Formula, Symmetry, Case, Functional, Result, measured
Cu2Al3 intermetallic, "P-3m1, #164", -, PBE, lattice parameter along the a axis 4.142 angstrom; length of lattice vector c 5.044 angstrom; mass density 4.609 g cm⁻³; mean nearest-neighbour (NN) spacing 2.478 angstrom; min. Cu–1NN distance 2.467 angstrom; distance from Cu to its farthest first-shell neighbor 2.884 angstrom, "a = 4.106, c = 5.094 Å (τ3)"
SnWO5 (tin tungsten oxide), "Pm, #6", +1.6% biaxial strain parallel to (001), PBEsol, lattice parameter along the a axis 3.851 angstrom; lattice parameter b 3.826 angstrom; length of lattice vector c 6.745 angstrom; mass density 6.502 g cm⁻³; mean nearest-neighbour (NN) spacing 1.893 angstrom; min. O–1NN distance 1.789 angstrom, -
Na2HfMoO6 (sodium hafnium molybdenum oxide), "R3, #146", -, PBEsol, lattice parameter along the a axis 5.503 angstrom; length of lattice vector c 13.62 angstrom; mass density 5.807 g cm⁻³; mean nearest-neighbour (NN) spacing 2.018 angstrom; min. Na–1NN distance 2.390 angstrom; distance from Na to its farthest first-shell neighbor 2.406 angstrom, -
MoSeTe, "P3m1, #156", -, rev-vdW-DF2, lattice parameter along the a axis 3.418 angstrom; length of lattice vector c 27.07 angstrom; mass density 7.335 g cm⁻³; mean nearest-neighbour (NN) spacing 2.611 angstrom; min. Te–1NN distance 2.719 angstrom; distance from Te to its farthest first-shell neighbor 2.722 angstrom, -
RuCoNi2Si8 (ruthenium cobalt nickel silicide), "P2/m, #10", -3% biaxial strain parallel to (001), PBE, lattice parameter along the a axis 6.907 angstrom; lattice parameter b 3.713 angstrom; length of lattice vector c 6.564 angstrom; mass density 5.242 g cm⁻³; mean nearest-neighbour (NN) spacing 2.317 angstrom; min. Si–1NN distance 2.285 angstrom, -
rutile-type ZrO2, P42/mnm, -, PBE, lattice parameter along the a axis 4.903 angstrom; length of lattice vector c 3.266 angstrom; mass density 5.212 g cm⁻³; mean nearest-neighbour (NN) spacing 2.117 angstrom; min. O–1NN distance 2.117 angstrom; distance from O to its farthest first-shell neighbor 2.120 angstrom, "ZrO2 (phase not stated): density = 6.1 g/cm³ (ceramic, approximate value)"
α-sodium hydroxide, "Cmcm, #63", -, PBE, lattice parameter along the a axis 3.436 angstrom; lattice parameter b 11.47 angstrom; length of lattice vector c 3.421 angstrom; mass density 1.971 g cm⁻³; mean nearest-neighbour (NN) spacing 1.426 angstrom; min. Na–1NN distance 2.331 angstrom, "a = 3.404 Å (alpha, orthorhombic, 300 K, Cmcm setting, synchrotron powder X-ray diffraction, on the paper's own axes), density = 2.03 g/cm³"
LaLuB6C6, "R3m, #160", -, PBEsol, lattice parameter along the a axis 6.079 angstrom; length of lattice vector c 12.55 angstrom; mass density 5.589 g cm⁻³; mean nearest-neighbour (NN) spacing 1.659 angstrom, -